DFT-HSE06 predicts that Au3Sr2Ge [R-3m, No. 166] (-0.75% isotropic strain within the (0001) plane) has a lowest optical phonon at the zone centre (negative if imaginary) of 28.06 cm⁻¹.

DFT-HSE06 gives W3VCN3 [Amm2, No. 38] (in the NbW3CN3 lattice) a density of states within about 0.2 eV of the Fermi level of 0.356 states/eV per atom.

SevenNet-l3i5 (machine-learned potential) predicts that CaSb2S3O [Cm, No. 8] has a formation energy of -0.98 eV/atom.

BLYP predicts that MgSO4 [I-4, No. 82] has a theoretical band gap of 5.29 eV.

HISS gives CdCN2 [I-42d, No. 122] (-0.75% isotropic strain within the (100) plane) a volume of 16.7 Å³/atom. Experiment gives unstrained CdCN2 (R-3m) a volume of 13.10 Å³/atom (diffraction).

MACE-MPA-0 (machine-learned potential) predicts that ZrNbGe2As2 [P4mm, No. 99] has a formation energy of -0.60 eV/atom.

r2SCAN+D3(BJ) predicts that Zn [Fm-3m, No. 225] has a density of states within about 0.2 eV of the Fermi level of 0.297 states/eV per atom, a Drude plasma energy (mean over directions) of 11.59 eV and a resistivity times mean free path, ρλ (mean over directions) of 5.982 10⁻¹⁶ Ω m². Experimentally, Zn (P63/mmc) has a plasma energy of 10.01 eV.

PBEsol+SOC predicts that Mg5TiAl2 [C222] has a magnetic moment of 0.13 μB/atom.

DFT-HSE06 predicts that WTi3CN3 [P4/mmm, No. 123] has a formation energy of -1.22 eV/atom.

MEAM (force field) predicts that AlN [F-43m] (-1.5% uniaxial strain along [111]) has a volume of 10.3 Å³/atom. In experiments on unstrained AlN (P63mc), the volume is 10.43 Å³/atom (diffraction).

DFT-PBEsol gives NiCrBaAs2 [I-4m2, No. 119] a density of states within about 0.2 eV of the Fermi level of 0.523 states/eV per atom, a spin polarisation near the Fermi level of 52.02 % and a largest spin moment on one atom of 2.059 μB.

DFT-PBEsol predicts that Ag2NaRbTe2 [P-3m1, No. 164] has a formation energy of -0.56 eV/atom.